Calculated properties

- ordered Sn0.5Ge0.5Se0.25S0.75, isolated sheet: LDA (remark: doubtful) ionization potential 4.9 eV
- ordered Ge0.5Si0.5O2 [C2, no. 5]: GGA-PBEsol a 8.911 Å, b lattice parameter 5.044 Å, c 8.420 Å
- C, F substituting for C in a sheet, 1 in 32: GGA-PBE ionization potential 4.3 eV
- ScAlO3 (scandium aluminate) [R3c, no. 161], (11-20) slab, 10.1 Å thick layer: LDA (remark: doubtful: it includes the strain energy of another functional's geometry) surface formation energy 1.9 J m⁻²
- Na2Li2AgCl3Br2 [Imm2, no. 44]: PBE0 computed bandgap energy 5.2 eV
- rock-salt SrS [Fm-3m]: GGA-PBEsol computed bandgap energy 2.3 eV; vs experiment: band gap 4.3 eV (face-centred cubic)
- CdSe (cadmium selenide), (110) thin film, approx. thickness 8 Å, S instead of the outermost Se: GGA-PBEsol ionization potential 5.3 eV
- TiTaNb2C4 [P4mm, no. 99], niobium-site tungsten (W_{Nb}) (site 2 of 2), 1 out of 8: r²SCAN+SOC density of states within about 0.4 eV of the Fermi energy 0.326 states/eV per atom
- HfZr2CN2 [P3m1, no. 156], neutral hafnium-on-zirconium antisite (Hf_{Zr}) (next to 6 N), supercell size: 24 atoms: r²SCAN average outward relaxation of the first-neighbor shell around the defect -0.039 Å, displacement d_max of the most displaced host atom 0.042 Å
- SrSi2 [P4132], (001) surface, 8.1 Å film: r²SCAN mean distance to the closest neighbouring atom 2.596 Å, film thickness t from the outermost nuclear positions 6.893 Å, separation of the closest pair of atoms 2.309 Å
- Ba3SrZr2O8 [Amm2]: rigid-ion Morse (force field) B_0 112 GPa
- (111) face-centered cubic ruthenium surface, 15.4 Å thick layer: WC (remark: doubtful: it includes the strain energy of another functional's geometry) surface formation energy 2.7 J m⁻²
- (11-20) Ga3PAsSb surface [P3m1, no. 156], 4.0 Å thick layer: r²SCAN (remark: doubtful: it includes the strain energy of another functional's geometry) surface formation energy 0.5 J m⁻²
- (0001) rhombohedral antimony surface, 7.4 Å thick layer: GGA-PBEsol (remark: doubtful: the k-mesh, or the interpolation on it, may be too coarse) density of states within about 0.2 eV of the Fermi energy 0.099 states/eV per atom
- Ni3Sn2Sb2 [C2/m, no. 12]: GGA-PBE E_f -0.2 eV per atom
- WSSe [P-6m2], Mo substituting for W (next to 6 S), 1 in 8: PET-OMAD-S+D3(BJ) (machine-learned potential) substitution energy -0.2 eV
- Mg3Ag5 [C222, no. 21]: EAM (force field) (remark: doubtful: it relaxed to a cell whose proportions differ from the given one's by over 8%) Debye temperature from elastic constants 207.7 K
- Sc3AlN4 [C2/m], (010) surface, 7.7 Å film: r²SCAN surface formation energy 2.9 J m⁻²
- Fe3Pt3SbAs2 [P-62m]: GGA-PBE (remark: doubtful: the cell and its end members may not have kept one structure) enthalpy of mixing ΔH_mix from the P-62m end members FePtAs and FePtSb 11.36 meV per atom
- ZrSiO4 (zirconium silicate) [F-43m, no. 216], (110) slab, 11.7 Å thick layer: SevenNet-l3i5 (machine-learned potential) surface formation energy 1.3 J m⁻²
- CaBGeP [P4/nmm], (100) surface, 6.0 Å film: GGA-PBEsol E_vac − E_F 4.1 eV
- CuMnO2 [P-1, no. 2]: r²SCAN maximum local spin moment 3.669 μB; vs experiment: ordered moment 3.05 μB (triclinic, magnetically ordered, powder, for Mn, earlier neutron diffraction)
- BiSbSeTe2 [P21/m, no. 11], isolated sheet, 1 layer thick: MACE-MPA-0+D3(BJ) (machine-learned potential) cleavage energy 0.4 J m⁻²
- ordered Ga0.5Al0.5P0.5Sb0.5 [R3m, no. 160]: GGA-PBEsol lowest Γ-point phonon frequency excluding acoustic modes (imaginary reported as negative) 56.18 cm^-1
- Ti2NbVSi8 [Pmm2, no. 25]: MACE-MPA-0 (machine-learned potential) B_0 138 GPa
- GeSi2C2Sn [Cm], (010) surface, 5.2 Å film: GGA-PBE E_vac − E_F 4.8 eV
- spinel cadmium aluminate: GGA-PBE volume per atom 11 Å³/atom
- LaMnSi [P4/nmm, no. 129], neutral vacancy on the lanthanum sublattice (V_{La}), supercell size: 24 atoms: GGA-PBE average outward relaxation of the first-neighbor shell around the defect -0.036 Å, displacement d_max of the most displaced host atom 0.116 Å
- (11-20) Li2TaSbO6 surface [R-3, no. 148], 10.3 Å thick layer: GGA-PBEsol computed bandgap energy 2.3 eV
- Pd3PtSe8 [R-3, no. 148]: GGA-PBEsol mass per unit volume 8.218 g/cm^3, mean distance to the closest neighbouring atom 2.538 Å, a 8.666 Å, c 10.68 Å, mean Pd–neighbor distance (6 nearest neighbors) 2.561 Å, mean Pt–neighbor distance (6 nearest neighbors) 2.541 Å
- NbSn2 [Fddd, no. 70]: r²SCAN density of states within about 0.4 eV of the Fermi energy 0.481 states/eV per atom
- (010) Ni2AlAs surface [Pmc21, no. 26], 5.6 Å thick layer: MACE-MPA-0 (machine-learned potential) surface formation energy 0.8 J m⁻²